| Formula | Space group | System | lab value | Theory | Remark | Result |
|---|---|---|---|---|---|---|
| HfSiC2 | R3m | - | - | TPSS | - | calculated lowest direct bandgap 0.927 eV |
| AuAgIr4Y6 | I4/mmm | on the lattice of Y6Cu4AgAu | - | MACE-MPA-0 (machine-learned potential) | - | stiffness matrix element C44 38.73 GPa; Hill-averaged Poisson ratio 0.324; longitudinal sound speed in the polycrystalline material 3.670 km/s; transverse sound velocity vt of the polycrystalline aggregate 1.872 km/s; Debye characteristic temperature from elastic data 222.2 K |
| Ti3Ru2Pt | P4/mmm | on the lattice of Sc3Ru2Pt | - | r2SCAN | - | mean nearest-neighbour (NN) spacing 2.774 Å; mean bond length between the Ti site and its 14 nearest neighbours 2.978 Å |
| VW3S6Se2 | P3m1 | at 2 GPa | - | r²SCAN+D3(BJ)-ATM | - | volume 17.9 Å³/atom |
| carbon dioxide (CO2) | I-42d | - | CO2 (solid, Pa-3): Young's modulus = 13.12 GPa (80 K) | PBEsol | - | Hill-averaged shear modulus GH 127.7 GPa; E_Hill 297.7 GPa; stiffness matrix element C11 312.9 GPa; stiffness matrix element C12 -21.23 GPa; stiffness matrix element C13 122.8 GPa |
| Zn5Hg2Te7 | I-4m2 | - | - | r2SCAN | - | stiffness matrix element C13 38.06 GPa; stiffness matrix element C33 65.38 GPa; stiffness matrix element C44 27.55 GPa; Hill-averaged Poisson ratio 0.306; longitudinal sound speed in the polycrystalline material 3.436 km/s; transverse sound velocity vt of the polycrystalline aggregate 1.816 km/s |
| LiNbO3-type magnesium titanate | R3c | +1.5% uniaxial strain along [1-100] | unstrained MgTiO3 (R-3): volume = 10.26 Å³/atom (diffraction) | SevenNet-0 (machine-learned potential) | - | volume 10.6 Å³/atom |
| SnY3Mg2 | P-3m1 | - | - | PBEsol | - | volume 25.8 Å³/atom |
| VTi2Te4 | P-1 | +1.6% biaxial strain in the (001) plane | - | PBEsol | - | volume 23.0 Å³/atom |
| K2PdS2 | Cmc21 | - | - | r2SCAN | - | calculated lowest direct bandgap 1.759 eV |
| C9Cl5N | P-1 | - | - | RS-DDH | doubtful: the k-mesh, or the interpolation on it, may be too coarse | calculated band gap 4.63 eV |
| cinnabar-type mercury selenide | P3221 | - | HgSe (F-43m): band gap = 0.0 eV (zero-gap material) | optB88-vdW | - | calculated lowest direct bandgap 0.803 eV |
| Mo3W2Nb4 | P-3m1 | -1% biaxial strain in the (0001) plane | - | r2SCAN | - | unit-cell parameter a 4.498 Å; length of lattice vector c 8.489 Å; density 11.47 g/cm^3; mean nearest-neighbour (NN) spacing 2.744 Å; shortest bond length from W to its first coordination sphere 2.737 Å; maximum distance from W to its first-shell neighbors 2.867 Å |
| ScNbN2 | P3m1 | - | - | PET-OMAD-S (machine-learned potential) | - | transverse sound velocity vt of the polycrystalline aggregate 4.680 km/s; Debye characteristic temperature from elastic data 701.8 K |
| MoSiO2 | P3m1 | - | - | r2SCAN | - | DOS within ~0.2 eV of EF 0.300 states/eV per atom; mean Fermi speed 5.866 10⁵ m/s |
| PtSe | R-3m | - | - | r²SCAN+rVV10 | - | stiffness matrix element C13 41.81 GPa; stiffness matrix element C33 74.34 GPa; stiffness matrix element C44 24.82 GPa; Hill-averaged Poisson ratio 0.313 |